Simulation summary

With BLYP, we obtain for HfZr₂VN₄ (space group P4mm) (remark: doubtful: it includes the strain energy of another functional's geometry) a ΔH_f of -1.46 eV/atom.
With DFT-PBE, we obtain for ZrSi₇C₈ (space group P3m1) (remark: doubtful: it includes the strain energy of another functional's geometry) a ΔH_f of -0.16 eV/atom.
In the lab, PtFe (P4/mmm) shows a formation enthalpy of -45.9 kJ/mol (give or take 0.02). Calculations on PtFe (space group Pm3̄m) with DFT-PBEsol (remark: not the ground state) yield a ΔH_f of 0.00 eV/atom.
Calculations on HfNbN₂ (space group P6̄m2) with RPBE yield a ΔH_f of -1.17 eV/atom.
With SevenNet-0 (machine-learned potential), we obtain for Ca₂Cu₃O₄Cl₂ (space group I4/mmm) a ΔH_f of -1.52 eV/atom.
Calculations on Mn₅CdSe (space group P4/mmm) with DFT-r2SCAN (remark: doubtful: it includes the strain energy of another functional's geometry) yield a ΔH_f of 0.11 eV/atom.
With DFT-PBEsol, we obtain for Co2Pd (space group P-3m1) a ΔH_f of 0.09 eV/atom.
With DFT-PBE, we obtain for SnSi3O8 (space group C2) (remark: doubtful: it includes the strain energy of another functional's geometry) a ΔH_f of -2.34 eV/atom.
Calculations on BiSbSe₄ (space group Cmmm) with revPBE (remark: doubtful: it includes the strain energy of another functional's geometry) yield a ΔH_f of 0.07 eV/atom.
Calculations on KCdI₂Br (space group P4/mmm) with SevenNet-0 (machine-learned potential) yield a ΔH_f of -1.09 eV/atom.
Calculations on SiGe (space group P6₃/mmc) with AM05 yield a ΔH_f of 0.26 eV/atom.
With PET-OMat-S (machine-learned potential), we obtain for TaNbCo₄ (space group P6̄m2) a ΔH_f of -0.18 eV/atom.
With DFT-PBE, we obtain for TiTaNb₅Ru₇ (space group Amm2) a ΔH_f of -0.30 eV/atom.
With DFT-PBE, we obtain for Sn₃SSeTe (space group I4mm) a ΔH_f of -0.35 eV/atom.
Calculations on Y5Si3H (space group P63/mcm) with PET-MAD-S 1.6 (machine-learned potential) yield a ΔH_f of -0.81 eV/atom.
With DFT (LDA), we obtain for LaHfCoAu (space group Amm2) (remark: doubtful: it includes the strain energy of another functional's geometry) a ΔH_f of -0.31 eV/atom.
Calculations on CaMgTe4 (space group P21/c) with DFT-PBEsol yield a ΔH_f of -0.78 eV/atom.
With DFT-PBEsol, we obtain for MnCoW₂O₈ (space group P2) a ΔH_f of -1.86 eV/atom.
When AgSbTe2 (Fm-3m) is measured, the formation enthalpy is -44.5 kJ/mol (298 K, EMF). With PET-OMat-S (machine-learned potential), we obtain for silver antimony telluride (AgSbTe₂) (space group R3̄m) a ΔH_f of -0.09 eV/atom.
With MACE-MPA-0 (machine-learned potential), we obtain for Sr2HfPbO6 (space group P4/m) a ΔH_f of -2.68 eV/atom.
Calculations on In₂GaAl₂Sb₅ (space group Imm2) with DFT-PBEsol yield a ΔH_f of -0.09 eV/atom.
Calculations on PbB₂GeO₆ (space group R3̄) with DFT-r2SCAN (remark: doubtful: it includes the strain energy of another functional's geometry) yield a ΔH_f of -2.15 eV/atom.
Calculations on CoNiGeSi (space group Pmm2) with SevenNet-l3i5 (machine-learned potential) yield a ΔH_f of -0.31 eV/atom.
With PET-OMat-S (machine-learned potential), we obtain for AuAg₃Sn₄ (space group C2/m) (remark: doubtful: it relaxed to a cell whose proportions differ from the given one's by over 8%) a ΔH_f of -0.04 eV/atom.